| crystal | symmetry | case | theory | remark | net magnetic moment [μB/atom] | experimental value |
|---|---|---|---|---|---|---|
| CrAl4 | I4/m | spins ferromagnetic | vdW-DF-cx | - | 0.09 | - |
| Mg2Mn4Se4TeS | Cm | - | DFT-LDA | - | 1.67 | - |
| W5Co | Cmmm | - | DFT-LDA | - | 0.22 | - |
| NpNi2Si2 | I4/mmm | - | HLE17 | - | 0.01 | - |
| Sc3CrN4 | P2/c | - | HSE06 hybrid DFT | not the ground state | 0.38 | - |
| UCu2Si2 | P4/nmm | - | PBEsol+SOC | - | 0.36 | UCu2Si2 (I4/mmm): saturation moment per atom = 0.35 μB (single crystal, 2 K, magnetisation) |
| Fe2AlB2 MAB phase | - | +3.6% uniaxial strain along [100], other dimensions held | SCAN | - | 0.60 | Fe2AlB2 (Cmmm): net moment = 0.48 μB/atom (at 2 K, by magnetometry, on a single crystal) |
| Fe4IrAl5 | P4/mmm | -1.6% biaxial strain in the (001) plane | DFT (PBEsol) | - | 0.25 | - |
| LaFeCo | Imma | - | r2SCAN meta-GGA | - | 1.01 | - |
| NiO | I4/m | on the lattice of SnO | vdW-DF2 | - | 0.72 | - |
| MnCoNi14 | Amm2 | - | optPBE-vdW | - | 0.81 | - |
| Mn4FeRu3Ni4In4 | P-43m | - | BEEF-vdW | - | 1.08 | - |
| Fe2NiPtGe8 | Immm | on the lattice of Fe2CoNiGe8 | HSE06 hybrid DFT | - | 0.18 | - |
| NpBr3 | P63/m | - | DFT (PBEsol) | - | 1.00 | - |
| GdScCu4 | Pmna | - | HSE06 hybrid DFT | - | 1.26 | - |
| ScBiFe2O6 | R3 | spins alternating (0001) planes | DFT (PBEsol) | - | 0.00 | - |
| TiFe2Ga | P4/mmm | - | HSE06 hybrid DFT | doubtful | 0.75 | - |
| Co4Al3Ge | Pmmm | -3% uniaxial strain along [001], other dimensions held | r2SCAN meta-GGA | - | 0.21 | - |
| NbCo2Ir | Fm-3m | on the lattice of NbCo2Al | LAK | - | 1.16 | - |
| Rb2MoF6 | P-3m1 | - | DFT-LDA | - | 0.22 | - |
| LuVPO | Pmma | +1% biaxial strain in the (100) plane | r2SCAN meta-GGA | - | 0.00 | - |
| TmZnAl | P63/mmc | - | HSE06 hybrid DFT | - | 0.41 | - |
| UPtIn | P-62m | +4.5% biaxial strain in the (10-10) plane | r2SCAN meta-GGA | - | 0.86 | unstrained UPtIn (Fe2P type, P-62m): saturation moment per atom = 0.0833 μB (polycrystal, 4.2 K, spontaneous moment) |
| Mn2GeAl | P4/mmm | - | optB86b-vdW | - | 0.64 | - |
| MnCo2PtNi4 | P4/mmm | - | DFT (PBEsol) | - | 1.09 | - |
| CrMg6 | Fm-3m | - | revTPSS | not the ground state | 0.51 | - |
| Cr4ZrSe8 | P-3m1 | - | r2SCAN meta-GGA | - | 0.89 | - |
| La2CoSn | Pnma | - | HSE12s | - | 0.23 | - |
| HfFe2O | Cmmm | spins up-up-down | DFT-LDA | - | 0.41 | - |
| MnS2 | P-3m1 | - | vdW-DF-cx | - | 0.93 | - |
| V5Ni | P63/mmc | on the lattice of Ta5Ni | BLYP | - | 0.00 | - |
| FeMn2Ni | P2/m | on the lattice of FePd2Ni | r2SCAN+SOC | - | 2.77 | - |